First-principles data

crystal & symmetry & case & expt. & functional & remark & result \\
\hline
Al3Tl2P3S3 & Pm & - & - & DD-RSH-CAM & - & calculated band gap 2.23 eV \\
AlSiS & R$\bar{3}$m, No. 166 & (0001)-plane biaxial strain: +0.75% & - & HSE06+D3(BJ) & - & calculated smallest direct gap 2.249 eV \\
Lu$_2$NBi & P4/nmm, No. 129 & cell parameters taken from La$_2$NBi & - & PBEsol & - & mean distance to the nearest neighbour 2.524 Å; mean distance from the Lu site to its first shell of neighbours 2.394 Å \\
V6RhGa & Pm-3 & - & - & HSE06 & - & bulk modulus 220 GPa \\
B$_3$N$_2$P & Imm2, No. 44 & (100)-plane biaxial strain: -1.5% & - & PBEsol & - & energy relative to the unstrained cell 8.326 meV/atom; mean in-plane stress, positive in tension -11.77 GPa \\
ordered Mg$_{0.75}$Hg$_{0.25}$S & Cmmm, No. 65 & under +3.6% shear between [100] and [010] & - & HISS & - & calculated band gap 1.58 eV \\
GaCuRh$_2$ & Fm$\bar{3}$m, No. 225 & - & - & PBEsol & - & volume 12.9 Å³ per atom \\
Zn$_3$Ag$_2$Ni & P4/mmm, No. 123 & - & - & HSE06 & - & calculated band gap 0.00 eV \\
BiLiCs$_2$Br$_6$ & Fm$\bar{3}$m, No. 225 & - & - & PBEsol & - & volume 33.9 Å³ per atom \\
GaIn$_4$P$_3$As$_2$ & Imm2, No. 44 & - & - & WC & - & calculated smallest direct gap 0.230 eV \\
PtSnTiS$_6$ & R3, No. 146 & pressurized to 6 GPa & - & SCAN+rVV10 & - & volume 18.4 Å³ per atom \\
AgRbTe & P4/nmm, No. 129 & - & - & HSE06 & - & formation energy -0.73 eV per atom \\
VC & Cmcm, No. 63 & - & VC (Fm-3m): formation enthalpy = -101 kJ/mol (298 K) & HSE06 & doubtful: it relaxed to a cell whose proportions differ from the given one's by over 8% & formation energy -0.08 eV per atom \\
ordered RuAl$_{0.5}$Ga$_{0.5}$ & P4/mmm, No. 123 & - & - & HSE06 & - & formation energy -0.63 eV per atom \\
BaSc2O2 & I4/mmm & - & - & r²SCAN & - & resistivity times mean free path, ρλ (along c) 57.84 10⁻¹⁶ Ω m² \\
AlCuBr$_4$ & I$\bar{4}$, No. 82 & - & AlCuBr4 (P-42c): volume = 29.04 Å³/atom (293 K, diffraction) & PET-OMat-S (machine-learned potential) & - & volume 32.2 Å³ per atom \\